Calculated properties

As measured, GeS0.5Se0.5 (alloy, Pnma) has a smallest direct gap of 1.38 eV (polarised absorption and photoreflectance). When ordered GeS0.5Se0.5 (space group P2_1/m, #11) is calculated with HSE06@PBE, the calculated minimum direct band gap is 1.692 eV.

In the lab, GaP0.6As0.4 (alloy, F-43m) shows a smallest direct gap of 2.16 eV (polycrystal, 1e+17 carriers per cm³, 300 K, electroreflectance). When the (11-20) surface of Ga5P3As2 (space group R3m) (7.9 Å film) is calculated with DFT-PBE, the calculated minimum direct band gap is 1.576 eV.

When TaLuO4 (001) (space group P2/c, #13) (5.2 Å film) is calculated with DFT-PBE, the calculated minimum direct band gap is 3.313 eV.

In experiments on bulk GaAgTe2 (chalcopyrite, I-42d), the band gap is 1.32 eV (300 K). When chalcopyrite GaAgTe2 (110) (8.9 Å film) is calculated with DFT-PBEsol, the calculated minimum direct band gap is 1.316 eV.

We ran HSE06@PBE on ordered Hf0.5Zr0.5O2 (010) (space group Pc, #7) (15.1 Å film) and found that its calculated minimum direct band gap is 5.341 eV.

We ran DFT-PBEsol on ordered ZnSe0.6Te0.4 (100) (space group Imm2, #44) (4.1 Å film) and found that its calculated minimum direct band gap is 2.422 eV.

Experimentally, CdTe (P63mc) has a band gap of 1.47 eV (film, UV-Vis absorption). When wurtzite CdTe is calculated with PW91, the calculated minimum direct band gap is 0.601 eV.

We ran hybrid DFT (HSE06) on Pb3S2Se (space group Immm, #71) and found that its calculated minimum direct band gap is 0.744 eV.